First-principles data

PBE0@PBE predicts that CuPt-ordered Ga2PAs (biaxially strained by -1% in the (0001) plane) has a calculated min. direct gap of 2.586 eV. Measurements on GaP0.5As0.5 (alloy, F-43m) find a smallest direct gap of 2.04 eV (polycrystal, 1e+17 carriers per cm³, 300 K, electroreflectance).
DFT-LDA predicts that HfSnS2Se2 [No. 156] (biaxially strained by -2.4% in the (0001) plane) (remark: doubtful: the gap is so narrow that the bands may be crossed or inverted) has a calculated min. direct gap of 0.919 eV.
HSE06@PBE gives 2H-WTe2 [P63/mmc] (+0.75% uniaxial strain along [1-100]) a calculated min. direct gap of 1.375 eV.
DFT (PBEsol) predicts that YGaN2 [No. 166] has a calculated min. direct gap of 1.918 eV.
HSE06@PBE gives GeBi2Sb2Te7 [P3m1] (remark: doubtful: the step to a band edge, which was taken from another method's bands, may not hold here) a calculated min. direct gap of 0.474 eV.
PBE0@PBE gives Zn5HgS6 [No. 156] (fixed Cd5HgS6 cell) a calculated min. direct gap of 2.094 eV.
HSE06@PBE predicts that CuAu-ordered GaAlAs2 (-1% uniaxial deformation along [001]) has a calculated min. direct gap of 1.920 eV.
DFT (PBEsol) predicts that Cd2PI [No. 160] (+1.5% biaxial strain in (0001), no Poisson relaxation) (remark: doubtful: the gap is so narrow that the bands may be crossed or inverted) has a calculated min. direct gap of 0.055 eV.
DFT (PBEsol) gives KIn2Cl3 [No. 71] a calculated min. direct gap of 2.034 eV.
HSE06@PBE predicts that GeSiO4 [No. 14] has a calculated min. direct gap of 4.964 eV.
PBE0@PBE gives NaNbSe2 [No. 194] (biaxially strained by -1.2% in the (0001) plane) a calculated min. direct gap of 2.332 eV.
PBE0@PBE gives wurtzite magnesium sulfide (biaxially strained by +0.8% in the (0001) plane) a calculated min. direct gap of 5.086 eV.
HSE06 hybrid DFT gives aluminum niobate [No. 4] a calculated min. direct gap of 4.214 eV.
HSE03 predicts that anatase-type tin dioxide has a calculated min. direct gap of 3.384 eV. Experimentally, SnO2 (P42/mnm) has a band gap of 3.6 eV (300 K, optical).
HSE06@PBE predicts that InGaO3 [R-3] (+0.8% biaxial strain in the (0001) plane) has a calculated min. direct gap of 3.407 eV. In the lab, unstrained InGaO3 (β-Ga2O3 type, C2/m) shows a band gap of 3.3 eV (approximate).
GW (G0W0 from PBEsol) predicts that ScInAlN3 [No. 156] (fixed ScInGaN3 cell) has a calculated min. direct gap of 3.253 eV.